When C4H8I4Sn (P-421c) at ambient pressure is measured, the volume is 19.25 Å³/atom (298 K, diffraction). With HSE06+D3(BJ), we obtain for C4H8I4Sn in P-421c, #114 (pressurized to 1.5 GPa) a volume of 16.4 Å3/atom.

With HSE06, we obtain for SrLi4Ge3 in P4/mmm a volume of 21.0 Å3/atom.

Calculations on Ag2Al in Cmmm (-0.5% uniaxial strain along [010]) with PBEsol yield a volume of 16.1 Å3/atom.

Measurements on unstrained CaAg2 (Imma) find a volume of 23.05 Å³/atom (diffraction). With PBEsol, we obtain for CaAg2 in Imma, #74 (under biaxial strain of +1% in the (001) plane) a volume of 22.5 Å3/atom.

With HSE06, we obtain for LiCu8 in I4/mmm, #139 a volume of 12.0 Å3/atom.

With PET-OMat-S (machine-learned potential), we obtain for NbVBr6 in Fm-3m, #225 (pressurized to 2 GPa) a volume of 33.3 Å3/atom.

With r2SCAN+rVV10, we obtain for C2H8CaN2O4Te2 in P21/c, #14 (pressurized to 8 GPa) a volume of 10.5 Å3/atom.

With r²SCAN, we obtain for Ni4AgPdSn8 in C2/m a volume of 19.4 Å3/atom.

Calculations on V2Co3Ni3 in Pmmm, #47 with PBEsol yield a volume of 10.6 Å3/atom.

With rev-vdW-DF2, we obtain for ScGe2BiTe5 in P3m1, #156 a volume of 29.7 Å3/atom.

With N12, we obtain for HfTiNbPb in P4mm a volume of 19.7 Å3/atom.

With PBEsol, we obtain for Pd6SiC2 in P-6 a volume of 12.5 Å3/atom.

Calculations on CdAu5P in P4/mmm, #123 with r²SCAN yield a volume of 18.2 Å3/atom.

Calculations on Fe3Ir in P4/mmm with r²SCAN yield a volume of 12.7 Å3/atom.

With vdW-DF-cx, we obtain for TiCu2Al5 in I4/mmm a volume of 14.3 Å3/atom.

Calculations on ordered MnIn0.5Al0.5 in P4/mmm, #123 with optB86b-vdW yield a volume of 14.7 Å3/atom.

With r²SCAN, we obtain for TlCu3Se2 in C2/m, #12 (under biaxial strain of +1.5% in the (001) plane) a volume of 19.9 Å3/atom.

Calculations on Fe4NiGa2 in R-3m (+0.75% biaxial strain in the (0001) plane) with r²SCAN yield a volume of 12.1 Å3/atom.

With HSE06, we obtain for V8Pt in I4/mmm, #139 a volume of 13.2 Å3/atom.

With r²SCAN, we obtain for LaAuZnAs2 in P3m1, #156 a volume of 22.8 Å3/atom.

With PET-OMat-S (machine-learned potential), we obtain for Mn2Ir in C2/m, #12 a volume of 11.9 Å3/atom.

Calculations on TaNb3AsP3 in Cm, #8 (pressurized to 10 GPa) with PBEsol yield a volume of 15.2 Å3/atom.

With PBEsol, we obtain for TiSi3O8 in P2/m (+1% biaxial strain in the (001) plane) a volume of 8.6 Å3/atom.

With PBEsol, we obtain for W3TaB4 in Amm2, #38 (under biaxial strain of +1% in the (100) plane) a volume of 10.6 Å3/atom.

Calculations on RbGaBiH in P3m1, #156 with optB88-vdW yield a volume of 28.3 Å3/atom.

Calculations on antiperovskite Cu4N in Pm-3m with TM yield a volume of 11.0 Å3/atom.

With HSE06, we obtain for Mg3Zn2STe4 in R3m, #160 a volume of 29.7 Å3/atom.

With r²SCAN, we obtain for CaIrAl4Si2 in P4/mmm, #123 a volume of 17.9 Å3/atom.

With r²SCAN, we obtain for In7GaP5Sb3 in R3m, #160 a volume of 28.4 Å3/atom.

With TM, we obtain for SrRh2O6 in P-31m, #162 (remark: doubtful) a volume of 13.8 Å3/atom.

With HSE12s, we obtain for Sr6In2O in Fm-3m, #225 (uniaxially strained by -1% along [111]) a volume of 34.0 Å3/atom.

Calculations on Mg2NiCu in Fm-3m with r2SCAN-L yield a volume of 14.4 Å3/atom.